Calculated properties

Compound  Space group  System  Method  Remark  Result  observed
As1 Se1 U1  P4/nmm  -  r²SCAN  -  cell volume per atom 23.1 Å3/atom  volume 22.11 Å³/atom (diffraction)
Fe2 Mn1 Rh6 Ti3  C2/m  -  GGA-PBEsol  not the ground state  N(E) within ~0.4 eV of E$_{F}$ 1.041 states/eV per atom; near-E$_{F}$ spin polarization -20.95 %; largest on-site spin moment 3.022 Bohr magnetons  -
zinc germanate  R$\bar{3}$  -3% [0001] uniaxial strain  PET-OMAD-S+D3(BJ) (machine-learned potential)  -  cell volume per atom 13.0 Å3/atom  unstrained Zn2GeO4 (R-3): volume 13.41 Å³/atom (diffraction)
Ge1 Mg2 Te4  I$\bar{4}$2m  -  HSE  -  theoretical lowest direct bandgap 2.203 eV; G$_{H}$ 10.03 GPa; isotropic Young's modulus in the Voigt–Reuss–Hill (VRH) scheme 26.28 GPa; elastic constant C$_{11}$ 34.48 GPa; elastic constant C$_{12}$ 13.16 GPa; elastic constant C$_{13}$ 20.79 GPa  -
C5 Mo2 Si2 Ti1  P3m1  -  PET-OMat-S (machine-learned potential)  -  elastic constant C$_{44}$ 26.84 GPa; Poisson's ratio (Hill) 0.367; longitudinal sound speed in the polycrystalline material 7.267 km s⁻¹; polycrystalline transverse sound velocity 3.326 km s⁻¹; Θ$_{D}$ (elastic) 487.2 K  -
Pb1 Pd5 Re1  P4/mmm  -  PET-OMat-S (machine-learned potential)  -  elastic constant C$_{44}$ 38.72 GPa; Poisson's ratio (Hill) 0.342; longitudinal sound speed in the polycrystalline material 3.879 km s⁻¹; polycrystalline transverse sound velocity 1.901 km s⁻¹; Θ$_{D}$ (elastic) 244.1 K  -
Mg5Sc3  Cmmm  -  r²SCAN  -  E$_{f}$ -0.05 eV/atom  -
Cd1 Hg3 In4 La4 Mg4  P$\bar{4}$3m  -  r²SCAN  -  Poisson's ratio (Hill) 0.377; longitudinal sound speed in the polycrystalline material 3.131 km s⁻¹; polycrystalline transverse sound velocity 1.393 km s⁻¹; Θ$_{D}$ (elastic) 157.5 K  -
yttrium disulfide  P2$_{1}$/c  -  r2SCANh  -  theoretical lowest direct bandgap 2.056 eV  -
F3 H3 Mo1  R3m  -  LDA  -  m$_{h}$* (harmonic average over directions) 1.458 m_e  -
Cd1 Mn2 Ti1  P4/mmm  -  GGA-PBEsol  doubtful  lowest q = 0 optical phonon frequency ν$_{opt}$ (minus sign if imaginary) 118.9 cm⁻¹  -
OsGaO4  P21/c  +0.5% biaxial strain in the (100) plane  vdW-DF-cx  -  N(E) within ~0.4 eV of E$_{F}$ 0.553 states/eV per atom  -
Ge3 Ru8 Sn1 Ti4  Pm$\bar{3}$m  -  r²SCAN  -  E$_{f}$ -0.73 eV/atom  -
Cd2 F6 Mg1  P$\bar{3}$1m  -  GGA-PBEsol  -  density ρ 5.100 g/cm^3; ⟨d$_{NN}$⟩ 2.071 Å; a-axis lattice constant 5.525 Å; length of lattice vector c 4.472 Å; average distance from the Cd site to its 6 nearest neighbors 2.231 Å  -
Mg2 Mo1 O5  C2  -  r²SCAN  doubtful  CBM effective mass 3.12 m_e  -
copper aluminum disulfide  P1  -  r²SCAN  -  cell volume per atom 18.4 Å3/atom  CuAlS2 (I-42d): volume 18.38 Å³/atom (diffraction)
F6 K1 Rh1  R$\bar{3}$  biaxial ε$_{∥}$ = -1%, (10$\bar{1}$0) plane  r²SCAN  -  cell volume per atom 13.9 Å3/atom  -
Cu2 Mg1 S4 Si1  Pmn2$_{1}$  biaxial ε$_{∥}$ = +0.75%, (100) plane  GGA-PBEsol  -  m$_{h}$* (harmonic average over directions) 0.756 m_e; E$_{strained}$ − E$_{unstrained}$ 0.726 meV/atom; avg. in-plane stress (+ = tension) 0.919 GPa  -
LaFCl2  P63/mmc  -1.6% biaxial strain in the (0001) plane  rev-vdW-DF2  -  E$_{strained}$ − E$_{unstrained}$ 6.190 meV/atom; avg. in-plane stress (+ = tension) -2.631 GPa  -
HfTiSn₄Al₆  I4̄2m, tetragonal  cell parameters taken from HfTiGa₄Al₆  GGA-PBEsol  -  N(E) within ~0.4 eV of E$_{F}$ 0.363 states/eV per atom  -
Ge4 Mn1 S5  I4  antiferromagnetic order between adjacent (101) planes  GGA-PBEsol  -  net magnetization 0.00 μ_B/atom  -
Al1 Co1 Fe2 Sc2  C2/m  biaxial ε$_{∥}$ = -1%, (100) plane  GGA-PBEsol  -  longest Co bond length in the first coordination shell 2.471 Å; strain along the (100) plane normal 1.074 %  -
calcium hexafluorosilicate  R$\bar{3}$  +1% [0001] uniaxial strain  r²SCAN  doubtful: it relaxed to a cell whose proportions differ from the given one's by over 8%  cell volume per atom 13.2 Å3/atom  -
Hf3 Nb1 Se8  P$\bar{6}$m2  constrained to the Mo$_{3}$NbSe$_{8}$ lattice  r2SCAN+D3(BJ)  -  N(E) within ~0.4 eV of E$_{F}$ 0.351 states/eV per atom  -